Simulation summary

elemental sulfur (space group No. 154) (under biaxial strain of +3% in the (11-20) plane) was studied in r²SCAN+D3(BJ), where its volume equals 24.8 Å³/atom. When unstrained S (Fddd) is measured, the volume is 25.52 Å³/atom (diffraction).
AgTl<sub>5</sub> (space group No. 123) was studied in PET-OMAD-S (machine-learned potential), where its volume equals 26.2 Å³/atom.
Within DFT (LDA), Fe<sub>2</sub>Pd<sub>3</sub> (space group No. 63) (parallel spin alignment) is found to have a volume of 13.1 Å³/atom.
Within r²SCAN+D3(BJ), Ca<sub>2</sub>PbCl<sub>6</sub> (space group No. 162) (P-31m-ordered, unlike-pair fraction 33%) is found to have a volume of 28.7 Å³/atom.
Within DFT-r2SCAN, LaAlTa<sub>2</sub>O<sub>8</sub> (space group No. 82) is found to have a volume of 11.6 Å³/atom.
β-Mn2V2O7 (space group C2/m) (-2.4% biaxial strain in the (001) plane) was studied in DFT-PBEsol (remark: doubtful: it relaxed to a cell whose proportions differ from the given one's by over 8%), where its volume equals 11.7 Å³/atom. When unstrained Mn2V2O7 (C2/m) is measured, the volume is 12.85 Å³/atom (diffraction).
In<sub>2</sub>Ga<sub>5</sub>P<sub>7</sub> (space group No. 160) (+1.5% [0001] uniaxial strain) was studied in PET-OMAD-S (machine-learned potential), where its volume equals 21.8 Å³/atom.
Ca3SiO (space group Pnma) (+0.5% biaxial strain in the (010) plane) was studied in DFT-PBEsol, where its volume equals 20.5 Å³/atom. Experiment gives unstrained Ca3SiO (Pnma) a volume of 20.98 Å³/atom (diffraction).
Within DFT-PBEsol, Ca<sub>8</sub>Rh (space group No. 225) is found to have a volume of 37.1 Å³/atom.
ZrNb<sub>2</sub>CrC<sub>4</sub> (space group No. 160) was studied in DFT-r2SCAN, where its volume equals 11.1 Å³/atom.
Within N12, L12 NbCo<sub>3</sub> (space group No. 221) (-1.6% [001] uniaxial strain) is found to have a volume of 11.5 Å³/atom.
Within DFT-r2SCAN, In<sub>4</sub>HgTe<sub>3</sub> (space group No. 69) is found to have a volume of 30.2 Å³/atom.
Pt4Co4Al (space group I4/mmm) was studied in SevenNet-0 (machine-learned potential), where its volume equals 13.4 Å³/atom.
RbNaZn<sub>3</sub>O<sub>4</sub> (space group No. 8) was studied in DFT-PBEsol, where its volume equals 13.7 Å³/atom.
Ti<sub>3</sub>Co<sub>2</sub>Cu<sub>3</sub> (space group No. 189) was studied in DFT-r2SCAN, where its volume equals 13.2 Å³/atom.
SnGeSi<sub>7</sub>C<sub>3</sub> (space group No. 8) (under biaxial strain of -4.5% in the (001) plane) was studied in PET-OMat-S (machine-learned potential), where its volume equals 15.1 Å³/atom.